[r2SCAN meta-GGA] Li2CaTiO4 (I-42m): computed Eg (direct) = 4.978 eV
[PBE0-1/3] GeSi5 (Imm2): computed Eg (direct) = 2.784 eV
[revM06] cubic Na₃Sb, +0.5% [001] uniaxial strain: computed Eg (direct) = 2.668 eV, strain energy = -0.010 meV/atom, uniaxial stress σ (positive in tension) = 0.056 GPa; vs lab value: unstrained Na3Sb (α, P63/mmc): band gap 1.1 eV
[r2SCAN meta-GGA] cubic KTaO₃, (110) in-plane biaxial strain of -0.75%: computed Eg (direct) = 3.215 eV; vs lab value: unstrained KTaO3 (Pm-3m): smallest direct gap 4.15 eV (295 K, spectroscopic ellipsometry)
[HISS+SOC] Ge1 Li2 Se2 Te1 (#44): computed Eg (direct) = 2.233 eV
[HISS] Rb2YScS4 (P-3m1): computed Eg (direct) = 4.237 eV
[M06-HF] Cd2 Pb4 S3 Se3 (#12): computed Eg (direct) = 5.928 eV
[SCAN0] Ba2 Br1 Cl1 H2 O2 (#156): computed Eg (direct) = 6.883 eV
[HSE06 hybrid DFT] Al1 Bi1 F6 (#148): computed Eg (direct) = 7.174 eV
[r2SCAN meta-GGA] C1 Mg1 N2 (#166), under an applied pressure of 4 GPa: computed Eg (direct) = 5.363 eV
[mBJ] InAlO3 (R32): computed Eg (direct) = 4.690 eV
[DD-r2SCANH] Ga1 N2 Sc1 (#8), -2% [010] uniaxial strain: computed Eg (direct) = 3.564 eV
[r2SCAN meta-GGA] Cu1 N2 P1 (#122), +0.8% [001] uniaxial strain: computed Eg (direct) = 2.433 eV
[HSE06 hybrid DFT] SrBaO4 (C2/m): computed Eg (direct) = 4.101 eV
[HSE06 hybrid DFT] Al2 Sb4 Sn1 Zn1 (#121): computed Eg (direct) = 1.184 eV, mh* (harmonic average over directions) = 0.142 m0
[HSE06 hybrid DFT] Be1 Se4 Zn3 (#121): computed Eg (direct) = 2.996 eV
[HSE06 hybrid DFT] Ba1 Mg2 O8 P2 (#148): computed Eg (direct) = 7.478 eV
[DFT (PBEsol)] Na1 O2 Y1 (#141): computed Eg (direct) = 4.300 eV
[HSE06 hybrid DFT] Cd1 F6 Tl2 Zn1 (#123), under an applied pressure of 2 GPa: computed Eg (direct) = 5.177 eV
[LC-ωPBE] Cu1 Fr5 O2 Po1 (#123), uniaxial ε_[110] = +1.5%, ε⊥ = 0: computed Eg (direct) = 6.027 eV
[HSE06 hybrid DFT] Cs3RbCu2P2 (Pm), -1.2% biaxial strain in the (100) plane: computed Eg (direct) = 1.690 eV
[HSE06 hybrid DFT] KLi2SeCl (I4mm): computed Eg (direct) = 3.848 eV
[HISS] In1 Ir1 Mg1 Zr1 (#216), +1.5% [110] uniaxial strain: computed Eg (direct) = 1.932 eV
[WC] Al1 Ga2 N4 Sc1 (#111), (100) in-plane biaxial strain of -2.4%: computed Eg (direct) = 2.872 eV